First-principles data

Within MACE-MPA-0 (machine-learned potential), rhombohedral MgB2GeO6 (R-3, rhombohedral) is found to have a volume of 9.0 Å³/atom. Within MS-B86bl, cubic Ni4N (Pm-3m, cubic) (+1.2% biaxial strain in the (001) plane) is found to have a volume of 10.3 Å³/atom. Ti2Ni (I4/mmm) (+2.4% biaxial strain in the (001) plane) was studied in rMS-RPBEl, where its volume equals 14.9 Å³/atom. When unstrained Ti2Ni (Fd-3m) is measured, the volume is 14.94 Å³/atom (diffraction). Within LDA, orthorhombic Sc2S2Te (Immm, orthorhombic) (+4.5% biaxial strain in the (100) plane) is found to have a volume of 24.9 Å³/atom. Within HSE, MnFe2In (Fm-3m) (remark: not the ground state) is found to have a volume of 16.0 Å³/atom. K4HClBr2 (P2/m) was studied in PET-MAD-S 1.6 (machine-learned potential), where its volume equals 31.9 Å³/atom. Within HSE, tetragonal CdCu2Sr2O2Se2 (I4/mmm, tetragonal) is found to have a volume of 18.3 Å³/atom. Within GGA-PBEsol, orthorhombic Al2GaAgIr2Ti3 (Amm2, orthorhombic) is found to have a volume of 15.2 Å³/atom. HfZrNi4 (F-43m) was studied in r²SCAN, where its volume equals 13.6 Å³/atom. trigonal Zr3S2Se4 (P3m1, trigonal) was studied in r2SCAN+D3(BJ), where its volume equals 24.6 Å³/atom. MgCdSeS (Pmm2) (-1.5% biaxial strain in the (001) plane) was studied in HSE, where its volume equals 20.0 Å³/atom. Within r²SCAN, AlSiP (R3m) is found to have a volume of 20.5 Å³/atom.